Simulation summary

| Formula | Symmetry | Case | Theory | Remark | Calculated bandgap energy [eV] | experiment |
|---|---|---|---|---|---|---|
| NbWO$_4$ (110) surface | I4$_1$md | 7.3 Å film | HSE06 hybrid DFT | - | 0.0 | - |
| IrCu$_8$ (110) surface | I4/mmm | 10.8 Å film | DFT (PBEsol) | - | 0.0 | - |
| GaAl$_4$AsSb$_4$ | Imm2 | - | r2SCAN+SOC | - | 0.8 | - |
| HfZrCS (11$\bar{2}$0) surface | R3m | 6.7 Å film | HSE06 hybrid DFT | - | 0.0 | - |
| Y2CuGa | - | (110) film, about 7 Å thick, with Au for the outermost Ga | HSE06 hybrid DFT | - | 0.0 | - |
| La$_2$Se$_3$ (100) surface | P2$_1$/m | 8.2 Å film | HSE06 hybrid DFT | - | 2.1 | bulk La2Se3 (I-43d): band gap 2.3 eV |
| MgPbSnS$_3$ (11$\bar{2}$0) surface | P3m1 | 5.9 Å film | SCAN+rVV10 | - | 0.5 | - |
| SrNiAl$_2$ | Cmcm | - | HISS | - | 0.0 | - |
| NiV$_2$O$_6$ (001) surface | C2/c | 5.3 Å film | PBEsol+DMFT | - | 2.8 | - |
| Cd4SeSTe2 | Pm, No. 6 | - | DFT (PBEsol) | doubtful: the gap is so narrow that the bands may be crossed or inverted | 0.0 | - |
| FePt$_5$Zn$_4$ (110) surface | P4/mmm | 7.9 Å film | HISS | - | 0.0 | - |
| CaAg2In | - | (10-10) film, about 8 Å thick (on the ordered crystal's own axes), with Zn for the outermost Ag | HISS | - | 0.0 | - |
| MgGaNO | Pca2$_1$ | - | HISS | - | 4.2 | - |
| VFeGa | I4mm | - | HSE03 | - | 0.0 | - |
| Pb$_4$Se$_3$Te (100) surface | P2$_1$/m | 10.1 Å film | HSE06 hybrid DFT | doubtful: the cells may differ in a second way, such as a distortion that only some of them made, so their differences needn't come from the stated change | 1.6 | - |
| K$_2$MnI$_5$ (100) surface | I4mm | 12.5 Å film | HSE06 hybrid DFT | - | 0.7 | - |
| BaCaSb | P4/nmm | - | DFT (PBEsol) | - | 0.0 | - |
| PuI$_3$ | Cmcm | freestanding sheet, 2 layers | optPBE-vdW | doubtful | 0.0 | - |
| Ti$_2$Ni | - | (101) slab, about 14 Å thick ({310} on the underlying cubic axes), with Sc for the outermost Ti | HSE06 hybrid DFT | - | 0.0 | - |
| Ba$_2$Cu$_2$Cd$_2$S$_5$ | C2/m | - | LDA+U | - | 1.2 | band gap 2.21 eV (UV-vis diffuse reflectance) |
| Ni$_6$In$_2$SnSb (11$\bar{2}$0) surface | P$\bar{6}$m2 | 4.1 Å film | HSE06 hybrid DFT | - | 0.0 | - |
| hcp Sn | P63/mmc | (0001) surface, 10.6 Å film | HSE03+SOC | - | 0.0 | bulk Sn (α, Fd-3m): band gap 0.0 eV (0 K) |
| Mg$_3$Ir$_2$CuIn$_3$ (10$\bar{1}$0) surface | P$\bar{6}$2m | 19.8 Å film | HSEsol | - | 0.0 | - |
| Zn$_5$SeTe$_4$ (010) surface | Cm | 4.2 Å film | HSE06 hybrid DFT | - | 3.3 | - |